With LDA (VWN), we obtain for Fe6AlGe (P-6m2) (AFM stacking of FM (0001) layers) a density of states within about 0.2 eV of the Fermi level of 1.408 states/eV per atom and a largest spin moment on one atom of 1.401 μB.
Calculations on thallium hexachlorostannate (Fm-3m) ((001) biaxial strain, ε = +1.5%) with PET-OMat-S (machine-learned potential) yield a volume of 30.4 Å³/atom. Measurements on unstrained Tl2SnCl6 (Fm-3m) find a volume of 27.53 Å³/atom (diffraction).
Calculations on LuCu7O12 (Im-3) with DFT-r2SCAN yield an energy of formation of -1.02 eV/atom.
Calculations on an atomically thin sheet of GST124 (+1% uniaxial strain along the shortest lattice vector) with DFT-PBEsol (remark: doubtful) yield an electron affinity of 4.77 eV.